Computed values

Q: What does Boltzmann equation in the hybrid HSE06 give for CaGe<sub>2</sub>O<sub>5</sub> [Pbam, #55]?
A: The relative coherence contribution to the lattice thermal conductivity at room temperature (BTE, HSE06) is 6.26 %, the HSE06 Boltzmann-transport lattice thermal conductivity anisotropy (highest/lowest direction) at room temperature is 1.52, the smallest eigenvalue of κ<sub>lat</sub> (HSE06, phonon BTE, T = 300 K) is 7.19 W/(m·K), the avg. phonon linewidth/frequency (300 K, BTE, HSE06) is 1.33 % and the Tr(κ<sub>ph</sub>)/3 at room temperature at the HSE06 level is 9.66 W/(m·K).

Task: estimate the Boltzmann equation in the hybrid HSE06 result for Zn<sub>4</sub>CaO<sub>5</sub> [P3m1, #156].
Answer: relative coherence contribution to the lattice thermal conductivity at room temperature (BTE, HSE06) 3.12 %, HSE06 Boltzmann-transport lattice thermal conductivity anisotropy (highest/lowest direction) at room temperature 2.46, smallest eigenvalue of κ<sub>lat</sub> (HSE06, phonon BTE, T = 300 K) 7.30 W/(m·K), avg. phonon linewidth/frequency (300 K, BTE, HSE06) 1.53 % and Tr(κ<sub>ph</sub>)/3 at room temperature at the HSE06 level 14.4 W/(m·K)

Task: estimate the Boltzmann equation in the hybrid HSE06 result for Mg<sub>2</sub>Si<sub>5</sub>N<sub>8</sub> [Cc, #9].
Answer: relative coherence contribution to the lattice thermal conductivity at room temperature (BTE, HSE06) 7.15 %, maximum-to-minimum directional phonon thermal conductivity ratio at room temperature from HSE06 1.7, phonon thermal conductivity κ<sub>ph</sub> at room temperature in the direction of poorest heat conduction, calculated with HSE06 7.96 W/(m·K), HSE06 average phonon linewidth-to-frequency ratio at room temperature 1.2 % and average κ<sub>L</sub> at room temperature (HSE06, BTE) 10.61 W/(m·K)

Task: estimate the Boltzmann equation in the hybrid HSE06 result for FeAs<sub>2</sub>O<sub>6</sub> [P-31m, #162].
Answer: relative coherence contribution to the lattice thermal conductivity at room temperature (BTE, HSE06) 1.52 % and HSE06 average phonon linewidth-to-frequency ratio at room temperature 1.0 %

Q: What does Boltzmann equation in the hybrid HSE06 give for MgB2O4 [C2/c]?
A: The relative coherence contribution to the lattice thermal conductivity at room temperature (BTE, HSE06) is 2.68 %, the maximum-to-minimum directional phonon thermal conductivity ratio at room temperature from HSE06 is 2.5, the phonon thermal conductivity κ<sub>ph</sub> at room temperature in the direction of poorest heat conduction, calculated with HSE06 is 11.32 W/(m·K), the HSE06 average phonon linewidth-to-frequency ratio at room temperature is 0.9 % and the average κ<sub>L</sub> at room temperature (HSE06, BTE) is 19.03 W/(m·K).

Task: estimate the Boltzmann equation in the hybrid HSE06 result for NaCaSiO<sub>4</sub>H [P2<sub>1</sub>, #4].
Answer: relative coherence contribution to the lattice thermal conductivity at room temperature (BTE, HSE06) 17.24 %, HSE06 Boltzmann-transport lattice thermal conductivity anisotropy (highest/lowest direction) at room temperature 1.53, smallest eigenvalue of κ<sub>lat</sub> (HSE06, phonon BTE, T = 300 K) 2.50 W/(m·K), HSE06 average phonon linewidth-to-frequency ratio at room temperature 4.0 % and Tr(κ<sub>ph</sub>)/3 at room temperature at the HSE06 level 3.06 W/(m·K)

Q: What does Boltzmann equation in the hybrid HSE06 give for In<sub>3</sub>GeO<sub>6</sub> [Cmc2<sub>1</sub>, #36]?
A: The relative coherence contribution to the lattice thermal conductivity at room temperature (BTE, HSE06) is 14.00 % and the avg. phonon linewidth/frequency (300 K, BTE, HSE06) is 3.90 %.

Task: estimate the Boltzmann equation in the hybrid HSE06 result for Cu<sub>2</sub>GdNaF<sub>8</sub> [I422, #97].
Answer: relative coherence contribution to the lattice thermal conductivity at room temperature (BTE, HSE06) 24.22 % and HSE06 average phonon linewidth-to-frequency ratio at room temperature 5.4 %

Q: What does Boltzmann equation in the hybrid HSE06 give for CdAlBiTe [R3m]?
A: The relative coherence contribution to the lattice thermal conductivity at room temperature (BTE, HSE06) is 0.47 %, the maximum-to-minimum directional phonon thermal conductivity ratio at room temperature from HSE06 is 1.15, the phonon thermal conductivity κ<sub>ph</sub> at room temperature in the direction of poorest heat conduction, calculated with HSE06 is 6.63 W/(m·K), the HSE06 average phonon linewidth-to-frequency ratio at room temperature is 1.0 % and the average κ<sub>L</sub> at room temperature (HSE06, BTE) is 7.28 W/(m·K).

Q: What does Boltzmann equation in the hybrid HSE06 give for InCuF<sub>6</sub> [R-3, #148]?
A: The relative coherence contribution to the lattice thermal conductivity at room temperature (BTE, HSE06) is 5.01 % and the HSE06 average phonon linewidth-to-frequency ratio at room temperature is 2.9 %.

Q: What does Boltzmann equation in the hybrid HSE06 give for ordered Mg<sub>0.2</sub>Hg<sub>0.8</sub>S [I-4m2, #119]?
A: The relative coherence contribution to the lattice thermal conductivity at room temperature (BTE, HSE06) is 9.74 %, the HSE06 Boltzmann-transport lattice thermal conductivity anisotropy (highest/lowest direction) at room temperature is 1.46, the smallest eigenvalue of κ<sub>lat</sub> (HSE06, phonon BTE, T = 300 K) is 1.27 W/(m·K), the HSE06 average phonon linewidth-to-frequency ratio at room temperature is 5.6 % and the average κ<sub>L</sub> at room temperature (HSE06, BTE) is 1.66 W/(m·K).

Q: What does Boltzmann equation in the hybrid HSE06 give for PbCuF6 [P-1]?
A: The relative coherence contribution to the lattice thermal conductivity at room temperature (BTE, HSE06) is 11.19 % and the HSE06 average phonon linewidth-to-frequency ratio at room temperature is 5.1 %.

Q: What does Boltzmann equation in the hybrid HSE06 give for Pb2Sb2O7 [Ima2]?
A: The relative coherence contribution to the lattice thermal conductivity at room temperature (BTE, HSE06) is 30.00 %, the HSE06 Boltzmann-transport lattice thermal conductivity anisotropy (highest/lowest direction) at room temperature is 1.26, the smallest eigenvalue of κ<sub>lat</sub> (HSE06, phonon BTE, T = 300 K) is 1.54 W/(m·K), the avg. phonon linewidth/frequency (300 K, BTE, HSE06) is 3.10 % and the Tr(κ<sub>ph</sub>)/3 at room temperature at the HSE06 level is 1.7 W/(m·K).

Task: estimate the Boltzmann equation in the hybrid HSE06 result for InCa<sub>3</sub>N<sub>3</sub> [P6<sub>3</sub>/m, #176].
Answer: relative coherence contribution to the lattice thermal conductivity at room temperature (BTE, HSE06) 6.65 %, HSE06 Boltzmann-transport lattice thermal conductivity anisotropy (highest/lowest direction) at room temperature 1.33, smallest eigenvalue of κ<sub>lat</sub> (HSE06, phonon BTE, T = 300 K) 4.00 W/(m·K), avg. phonon linewidth/frequency (300 K, BTE, HSE06) 2.00 % and Tr(κ<sub>ph</sub>)/3 at room temperature at the HSE06 level 4.4 W/(m·K)

Task: estimate the Boltzmann equation in the hybrid HSE06 result for NbCuO<sub>3</sub> [C2/m, #12].
Answer: relative coherence contribution to the lattice thermal conductivity at room temperature (BTE, HSE06) 17.62 %, HSE06 Boltzmann-transport lattice thermal conductivity anisotropy (highest/lowest direction) at room temperature 2.52, smallest eigenvalue of κ<sub>lat</sub> (HSE06, phonon BTE, T = 300 K) 1.70 W/(m·K), avg. phonon linewidth/frequency (300 K, BTE, HSE06) 3.96 % and Tr(κ<sub>ph</sub>)/3 at room temperature at the HSE06 level 2.7 W/(m·K)

Task: estimate the Boltzmann equation in the hybrid HSE06 result for CaFe2O4-type Al<sub>2</sub>MgO<sub>4</sub>.
Answer: relative coherence contribution to the lattice thermal conductivity at room temperature (BTE, HSE06) 11.89 %, HSE06 Boltzmann-transport lattice thermal conductivity anisotropy (highest/lowest direction) at room temperature 2.71, phonon thermal conductivity κ<sub>ph</sub> at room temperature in the direction of poorest heat conduction, calculated with HSE06 5.71 W/(m·K), avg. phonon linewidth/frequency (300 K, BTE, HSE06) 1.96 % and average κ<sub>L</sub> at room temperature (HSE06, BTE) 9.05 W/(m·K)
Experimentally, Al2MgO4 (Fd-3m) has a thermal conductivity of 15 W/(m K) (ceramic).

Q: What does Boltzmann equation in the hybrid HSE06 give for monoclinic ZnAs<sub>2</sub>?
A: The relative coherence contribution to the lattice thermal conductivity at room temperature (BTE, HSE06) is 2.00 %, the HSE06 Boltzmann-transport lattice thermal conductivity anisotropy (highest/lowest direction) at room temperature is 1.28, the smallest eigenvalue of κ<sub>lat</sub> (HSE06, phonon BTE, T = 300 K) is 9.31 W/(m·K), the avg. phonon linewidth/frequency (300 K, BTE, HSE06) is 1.10 % and the Tr(κ<sub>ph</sub>)/3 at room temperature at the HSE06 level is 10.21 W/(m·K).

Task: estimate the Boltzmann equation in the hybrid HSE06 result for β-AlGaO<sub>3</sub>.
Answer: relative coherence contribution to the lattice thermal conductivity at room temperature (BTE, HSE06) 1.00 %, HSE06 Boltzmann-transport lattice thermal conductivity anisotropy (highest/lowest direction) at room temperature 1.86, smallest eigenvalue of κ<sub>lat</sub> (HSE06, phonon BTE, T = 300 K) 18.99 W/(m·K), avg. phonon linewidth/frequency (300 K, BTE, HSE06) 1.00 % and Tr(κ<sub>ph</sub>)/3 at room temperature at the HSE06 level 25.6 W/(m·K)

Task: estimate the Boltzmann equation in the hybrid HSE06 result for rocksalt CaO [Fm-3m, #225].
Answer: relative coherence contribution to the lattice thermal conductivity at room temperature (BTE, HSE06) 0.61 %, HSE06 Boltzmann-transport lattice thermal conductivity anisotropy (highest/lowest direction) at room temperature 1.00, phonon thermal conductivity κ<sub>ph</sub> at room temperature in the direction of poorest heat conduction, calculated with HSE06 25.5 W/(m·K), avg. phonon linewidth/frequency (300 K, BTE, HSE06) 1.63 % and average κ<sub>L</sub> at room temperature (HSE06, BTE) 25.48 W/(m·K)
When it is measured, the thermal conductivity is 13.9 W/(m K) (ceramic, pore-free).

Q: What does Boltzmann equation in the hybrid HSE06 give for Mg2GaAsN4 [Pmn21]?
A: The relative coherence contribution to the lattice thermal conductivity at room temperature (BTE, HSE06) is 0.37 %, the HSE06 Boltzmann-transport lattice thermal conductivity anisotropy (highest/lowest direction) at room temperature is 1.46, the phonon thermal conductivity κ<sub>ph</sub> at room temperature in the direction of poorest heat conduction, calculated with HSE06 is 46.8 W/(m·K), the avg. phonon linewidth/frequency (300 K, BTE, HSE06) is 0.52 % and the average κ<sub>L</sub> at room temperature (HSE06, BTE) is 61.00 W/(m·K).

Q: What does Boltzmann equation in the hybrid HSE06 give for Zn<sub>2</sub>PbSiN<sub>4</sub> [Pmn2<sub>1</sub>, #31]?
A: The relative coherence contribution to the lattice thermal conductivity at room temperature (BTE, HSE06) is 0.43 %, the HSE06 Boltzmann-transport lattice thermal conductivity anisotropy (highest/lowest direction) at room temperature is 1.28, the smallest eigenvalue of κ<sub>lat</sub> (HSE06, phonon BTE, T = 300 K) is 25.42 W/(m·K), the avg. phonon linewidth/frequency (300 K, BTE, HSE06) is 0.76 % and the Tr(κ<sub>ph</sub>)/3 at room temperature at the HSE06 level is 29.6 W/(m·K).

Q: What does Boltzmann equation in the hybrid HSE06 give for Ni-diopside (NiCaSi<sub>2</sub>O<sub>6</sub>)?
A: The relative coherence contribution to the lattice thermal conductivity at room temperature (BTE, HSE06) is 7.48 % and the avg. phonon linewidth/frequency (300 K, BTE, HSE06) is 1.50 %.

Q: What does Boltzmann equation in the hybrid HSE06 give for InCuBaF<sub>7</sub> [C2/c, #15]?
A: The relative coherence contribution to the lattice thermal conductivity at room temperature (BTE, HSE06) is 29.86 % and the HSE06 average phonon linewidth-to-frequency ratio at room temperature is 4.8 %.

Q: What does Boltzmann equation in the hybrid HSE06 give for CuMgO2 [Cmme]?
A: The relative coherence contribution to the lattice thermal conductivity at room temperature (BTE, HSE06) is 2.36 % and the avg. phonon linewidth/frequency (300 K, BTE, HSE06) is 1.53 %.

Task: estimate the Boltzmann equation in the hybrid HSE06 result for 4H-ZnS [P6<sub>3</sub>mc, #186].
Answer: relative coherence contribution to the lattice thermal conductivity at room temperature (BTE, HSE06) 0.56 %, maximum-to-minimum directional phonon thermal conductivity ratio at room temperature from HSE06 1.05, phonon thermal conductivity κ<sub>ph</sub> at room temperature in the direction of poorest heat conduction, calculated with HSE06 29.71 W/(m·K), HSE06 average phonon linewidth-to-frequency ratio at room temperature 1.9 % and average κ<sub>L</sub> at room temperature (HSE06, BTE) 30.69 W/(m·K)
Experiment gives ZnS (F-43m) a thermal conductivity of 27 W/(m K) (m-ZnS grade).

Task: estimate the Boltzmann equation in the hybrid HSE06 result for CuAu-ordered GaAs<sub>0.5</sub>P<sub>0.5</sub>.
Answer: relative coherence contribution to the lattice thermal conductivity at room temperature (BTE, HSE06) 0.13 %, HSE06 Boltzmann-transport lattice thermal conductivity anisotropy (highest/lowest direction) at room temperature 1.18, smallest eigenvalue of κ<sub>lat</sub> (HSE06, phonon BTE, T = 300 K) 41.28 W/(m·K), avg. phonon linewidth/frequency (300 K, BTE, HSE06) 0.53 %, average κ<sub>L</sub> at room temperature (HSE06, BTE) 46.10 W/(m·K) and average lattice thermal conductivity at room temperature for a grain size of 20 nm (HSE06) 6.22 W/(m·K)
In experiments on GaAs0.5P0.5 (alloy, F-43m), the thermal conductivity is 0.14 W/(cm K), or 14 W/(m K) (polycrystal, 273 K, Te-, Se- or Si-doped, n = 2-4e18 cm-3).

Q: What does Boltzmann equation in the hybrid HSE06 give for CuPt-ordered Ga<sub>0.5</sub>Al<sub>0.5</sub>As?
A: The relative coherence contribution to the lattice thermal conductivity at room temperature (BTE, HSE06) is 0.18 %, the HSE06 Boltzmann-transport lattice thermal conductivity anisotropy (highest/lowest direction) at room temperature is 1.18, the smallest eigenvalue of κ<sub>lat</sub> (HSE06, phonon BTE, T = 300 K) is 39.24 W/(m·K), the avg. phonon linewidth/frequency (300 K, BTE, HSE06) is 0.32 % and the Tr(κ<sub>ph</sub>)/3 at room temperature at the HSE06 level is 44.0 W/(m·K).
Measurements on Ga0.5Al0.5As (alloy, F-43m) find a thermal conductivity of 11 W/(m K) (alloy).

Q: What does Boltzmann equation in the hybrid HSE06 give for Y2Sc2Hg2O [I4/mmm]?
A: The relative coherence contribution to the lattice thermal conductivity at room temperature (BTE, HSE06) is 1.50 % and the avg. phonon linewidth/frequency (300 K, BTE, HSE06) is 1.39 %.

Task: estimate the Boltzmann equation in the hybrid HSE06 result for Y4CuTe3 [Cmmm].
Answer: relative coherence contribution to the lattice thermal conductivity at room temperature (BTE, HSE06) 4.75 % and avg. phonon linewidth/frequency (300 K, BTE, HSE06) 1.18 %

Q: What does Boltzmann equation in the hybrid HSE06 give for ordered Mg<sub>0.25</sub>Zn<sub>0.75</sub>O [R3m, #160]?
A: The relative coherence contribution to the lattice thermal conductivity at room temperature (BTE, HSE06) is 1.44 %, the HSE06 Boltzmann-transport lattice thermal conductivity anisotropy (highest/lowest direction) at room temperature is 1.40, the smallest eigenvalue of κ<sub>lat</sub> (HSE06, phonon BTE, T = 300 K) is 29.21 W/(m·K), the avg. phonon linewidth/frequency (300 K, BTE, HSE06) is 0.80 % and the Tr(κ<sub>ph</sub>)/3 at room temperature at the HSE06 level is 37.0 W/(m·K).

Q: What does Boltzmann equation in the hybrid HSE06 give for Ga<sub>3</sub>Fe [P4<sub>2</sub>/mnm, #136]?
A: The relative coherence contribution to the lattice thermal conductivity at room temperature (BTE, HSE06) is 4.00 %, the HSE06 Boltzmann-transport lattice thermal conductivity anisotropy (highest/lowest direction) at room temperature is 1.04, the smallest eigenvalue of κ<sub>lat</sub> (HSE06, phonon BTE, T = 300 K) is 6.28 W/(m·K), the avg. phonon linewidth/frequency (300 K, BTE, HSE06) is 1.10 % and the Tr(κ<sub>ph</sub>)/3 at room temperature at the HSE06 level is 6.44 W/(m·K).
In the lab, it shows a thermal conductivity of 3.2 W/(m K) (300 K, less the electrons' part, lattice part).

Task: estimate the Boltzmann equation in the hybrid HSE06 result for Bi4O7 [P-1].
Answer: relative coherence contribution to the lattice thermal conductivity at room temperature (BTE, HSE06) 50.27 %, HSE06 Boltzmann-transport lattice thermal conductivity anisotropy (highest/lowest direction) at room temperature 1.81, smallest eigenvalue of κ<sub>lat</sub> (HSE06, phonon BTE, T = 300 K) 0.72 W/(m·K), avg. phonon linewidth/frequency (300 K, BTE, HSE06) 7.67 %, average κ<sub>L</sub> at room temperature (HSE06, BTE) 1.00 W/(m·K) and average lattice thermal conductivity at room temperature for a grain size of 20 nm (HSE06) 0.862 W/(m·K)